Calculated properties

vanadium(IV) oxide(R), (100)-plane biaxial strain: +1.6%; SevenNet-0 (machine-learned potential); volume: 10.4 Å³ per atom [experiment: unstrained VO2 (P42/mnm): volume = 9.77 Å³/atom (diffraction)]
SnZrSr2O6 [P4/mmm]; rigid-ion Morse (force field); volume: 13.9 Å³ per atom
potarite (PdHg) [P4/mmm]; PBE; volume: 18.1 Å³ per atom [experiment: volume = 16.91 Å³/atom (diffraction)]
RuTiSr2O6 [P4/mbm], (001)-plane biaxial strain: +1%; SevenNet-l3i5 (machine-learned potential); volume: 12.5 Å³ per atom
Bi4NO4Br [C2/m]; LDA; volume: 17.7 Å³ per atom
TaC [F-43m]; PET-OMat-S (machine-learned potential); volume: 14.1 Å³ per atom [experiment: TaC (Fm-3m): volume = 11.04 Å³/atom (diffraction)]
Fe3Ni2 [P4/mmm], -2% biaxial strain in the (001) plane; EAM (force field) (remark: doubtful: it relaxed to a cell whose proportions differ from the given one's by over 8%); volume: 10.5 Å³ per atom
HgCdSTe [Pmm2], (001)-plane biaxial strain: -1%; PET-MAD-S 1.6 (machine-learned potential); volume: 30.0 Å³ per atom